| formula | space group | system | lab value | theory | remark | highest-frequency Γ mode without LO–TO splitting [cm^-1] |
|---|---|---|---|---|---|---|
| D019 Ti3Ga | P6_3/mmc | - | - | PET-OMat-S (machine-learned potential) | without LO-TO splitting | 270 |
| ordered Nb0.5Ta0.5 | P4/mmm | - | - | PET-OMat-S (machine-learned potential) | without LO-TO splitting | 166 |
| α-calcium fluoride | - | +1% uniaxial strain along [001], other dimensions held | unstrained CaF2 (fluorite, Fm-3m): highest zone-centre phonon = 323 cm⁻¹ (single crystal, 300 K, Raman spectroscopy) | PBE | without LO-TO splitting | 306 |
| InScO3 | R32 | - | - | PBEsol | without LO-TO splitting | 611 |
| gray selenium (Se) | - | -2.4% biaxial strain in the (0001) plane | unstrained Se (trigonal, P3121): highest zone-centre phonon = 233 cm⁻¹ (vibrational spectroscopy) | r2SCAN+rVV10 | without LO-TO splitting | 222 |
| ordered AlSb0.75As0.25 | P-43m | - | - | PET-MAD-S 1.6 (machine-learned potential) | without LO-TO splitting | 348 |
| MoS2 | - | sheet, -1.6% biaxial strain in its plane | - | REBO (force field) | without LO-TO splitting | 505 |
| rocksalt aluminum arsenide | Fm-3m | - | AlAs (zinc blende, F-43m): highest zone-centre phonon = 363 cm⁻¹ (Raman) | PBE | without LO-TO splitting | 176 |
| TaVO5 | Pmn2_1 | +1.6% biaxial strain in the (010) plane, other dimensions held | - | PET-OMAD-S+D3(BJ) (machine-learned potential) | without LO-TO splitting | 961 |
| Cd3Zn | Pm-3m | - | - | AM05 | without LO-TO splitting | 143 |
| ordered Ga0.5Al0.5N | P3m1 | +1% biaxial strain in the (11-20) plane | - | PBEsol | without LO-TO splitting | 685 |
| ordered GaP0.5As0.5 | R3m | on the lattice of In2PAs | - | SevenNet-l3i5 (machine-learned potential) | without LO-TO splitting | 249 |
| In3Al2P5 | R3m | - | - | PET-MAD-S 1.6 (machine-learned potential) | without LO-TO splitting | 457 |
| ordered CdTe0.25S0.75 | P-43m | +0.8% uniaxial strain along [111] | - | Stillinger-Weber (force field) | without LO-TO splitting | 365 |
| cubic silver oxide | - | - | highest zone-centre phonon = 540 cm⁻¹ (powder, 300 K, far-infrared absorption) | r²SCAN | without LO-TO splitting | 550 |
| titanium disulfide | P-3m1 | -3% biaxial strain in the (0001) plane | - | PBE+D3(BJ) | without LO-TO splitting | 406 |
| silver copper sulfide | Cmcm | -2.4% biaxial strain in the (010) plane | - | PET-OMAD-S+D3(BJ) (machine-learned potential) | doubtful: it relaxed to a cell whose proportions differ from the given one's by over 8%; without LO-TO splitting | 329 |
| B2PN | P-4m2 | at 2 GPa | - | PET-MAD-S 1.6 (machine-learned potential) | without LO-TO splitting | 935 |
| Cu3In2ScO6 | P-3m1 | - | - | PBEsol+U | without LO-TO splitting | 719 |
| KMgLaH6 | P3m1 | - | - | MACE-MPA-0 (machine-learned potential) | without LO-TO splitting | 1253 |
| TiSnS4 | P-3m1 | - | - | PBE+D3(BJ) | without LO-TO splitting | 371 |
| InAlO3 | R3c | on the lattice of InGaO3 | - | MACE-MPA-0+D3(BJ) (machine-learned potential) | without LO-TO splitting | 595 |
| Mo3Ni | Pm-3m | - | - | PET-OMat-S (machine-learned potential) | without LO-TO splitting | 246 |
| GeSi6C7 | R3m | - | - | SevenNet-0+D3(BJ) (machine-learned potential) | without LO-TO splitting | 855 |